Calculated properties

Compound, Symmetry, Case, measured, Method, Remark, Result
tetragonal NiRu4Mo3B2, P4/mbm, -, -, PBE, -, largest spin moment on one atom 0.000 μB
orthorhombic Cr2Ca3O7, Cmc2_1, -, -, r2SCAN, -, largest spin moment on one atom 1.940 μB
hexagonal CrKRbF6, P6_3mc, -, -, PBE+U, -, largest spin moment on one atom 2.000 μB
tetragonal HgMn2Te3, I-4m2, ferromagnetic, -, HSEsol, -, largest spin moment on one atom 4.484 μB
orthorhombic AgSbCrO4, Imma, -, -, PBE+U, -, largest spin moment on one atom 3.700 μB
tetragonal MnBaSb2, I4/mmm, -, "ordered moment = 3.95 μB (for Mn, at 4 K, by neutron diffraction, on a single crystal)", LDA, -, largest spin moment on one atom 3.962 μB
Na8Fe5O10, Cm, -, -, PBE+U, -, largest spin moment on one atom 3.720 μB
monoclinic ZnMnSe2, C2/m, -, -, PBEsol, -, largest spin moment on one atom 4.001 μB
trigonal ScGdO3, P3m1, -, -, r2SCAN, -, largest spin moment on one atom 6.742 μB
orthorhombic NiLa2O4, Fmmm, -1.2% biaxial strain parallel to (110), "unstrained NiLa2O4 (P42/ncm): ordered moment = 1.7 μB (for Ni, roughly)", PBEsol, -, "largest spin moment on one atom 1.161 μB; energy relative to the unstrained cell 2.932 meV/atom; mean in-plane stress, positive in tension -2.896 GPa"
hematite (Fe2O3), -, alternating spin-up and spin-down (10-10) planes, "Fe2O3 (hematite, R-3c): ordered moment = 4.9 μB (for Fe, bulk)", WC, -, largest spin moment on one atom 3.441 μB
trigonal MnCl2, P-3m1, -, -, MS2, not the ground state, largest spin moment on one atom 4.510 μB
hexagonal ReMo2TiS8, P-6m2, -, -, LDA, -, largest spin moment on one atom 0.004 μB
cubic InNi10Co12Si6, F-43m, -, -, PBE, -, largest spin moment on one atom 1.340 μB
Y2Mn2O7, Fd-3m, +1% biaxial strain in the (110) plane, -, PBEsol, -, "largest spin moment on one atom 2.791 μB; energy relative to the unstrained cell 2.445 meV/atom; mean in-plane stress, positive in tension 3.875 GPa"
rhombohedral MnMo6Se8, R-3, -, -, PBE, -, largest spin moment on one atom 4.568 μB